DFT (r2SCAN) predicts that the Mo-Rh-Al compound Mo$_{6}$RhAl (Pm-3) has a calculated band gap of 0.00 eV. hybrid DFT (HSE06) gives CaAg$_{2}$Te$_{2}$ (calcium silver telluride) (P-3m1) a calculated band gap of 1.79 eV. SCAN+rVV10 gives the Ti-Ta-W-Ga compound TiTaWGa (F-43m) (in the unit cell of TiTaWAl) a calculated band gap of 0.00 eV. DFT (LDA) gives Cs$_{2}$Cd$_{2}$SnTe$_{4}$ (cesium cadmium tin telluride) (C2/m) (-3% uniaxial deformation along [100]) a calculated band gap of 0.92 eV. HSE06+D3 gives SbGaSSe2 (R3m) a calculated band gap of 1.24 eV. hybrid DFT (HSE06) gives Ba$_{2}$ZrSnO$_{6}$ (barium zirconium tin oxide) (Fm-3m) a calculated band gap of 5.94 eV. Measurements on BaZr0.5Sn0.5O3 (alloy, Pm-3m) find a band gap of 4.2 eV (UV-vis diffuse reflectance at room temperature). DD-r2SCANH+SOC gives tetragonal BeAg2GeS4 (I-42m, tetragonal) a calculated band gap of 2.16 eV. hybrid DFT (HSE06) gives La$_{2}$InCuSi$_{2}$ (lanthanum indium copper silicide) (P-6m2) a calculated band gap of 0.00 eV. WC predicts that BeGaAlSe$_{4}$ (beryllium gallium aluminum selenide) (I-4) has a calculated band gap of 1.72 eV. GW (G₀W₀@r2SCAN) predicts that Rb$_{4}$Li$_{2}$BiSb (rubidium lithium bismuth antimonide) (Amm2) (+3% uniaxial deformation along [001]) has a calculated band gap of 1.31 eV. vdW-DF3-opt1 predicts that the Ti-Ni-Cu-Al compound TiNiCuAl (P-6m2) (in the unit cell of ZrNiCuAl) has a calculated band gap of 0.00 eV. B3LYP predicts that Al$_{2}$BP$_{2}$As (P3m1) ((0001)-plane biaxial strain: +0.5%) has a calculated band gap of 2.55 eV.